Simulation summary

Compound; Symmetry; Functional; Volume [Å³ per atom]; measured
NiCu2Zn; I-4m2; r²SCAN; 11.5; NiCu2Zn (P4/mmm): volume 12.01 Å³/atom (diffraction)